Calculated properties

LaYSc8Ga2N12 in C2/m, No. 12 by DFT-r2SCAN → cell volume per atom 12.1 Å^3/atom
ScTaO4 (scandium orthotantalate) in P-4m2, No. 115 by MACE-MPA-0 (machine-learned potential) → cell volume per atom 10.8 Å^3/atom
NiFe in C2/m, No. 12 by DFT-PBEsol → cell volume per atom 10.8 Å^3/atom [measured: NiFe (P4/mmm): volume 11.49 Å³/atom (diffraction)]
Li3Ag3Sn2 in Pmm2, +2% biaxial strain in the (001) plane by DFT-PBE → cell volume per atom 18.8 Å^3/atom
In4AlP5 in R3m, No. 160, uniaxial strain ε = +2% along [0001] by DFT-PBEsol → cell volume per atom 24.6 Å^3/atom
rock-salt sodium fluoride in Fm-3m, No. 225 by DFT-PBEsol → cell volume per atom 12.3 Å^3/atom [measured: volume 12.44 Å³/atom (303 K, diffraction)]
SnGe2SiO8 in Imm2, No. 44, at 8 GPa by MACE-MPA-0 (machine-learned potential) → cell volume per atom 9.6 Å^3/atom
HfZr2Ga in Fm-3m, No. 225 by DFT-PBE → cell volume per atom 20.5 Å^3/atom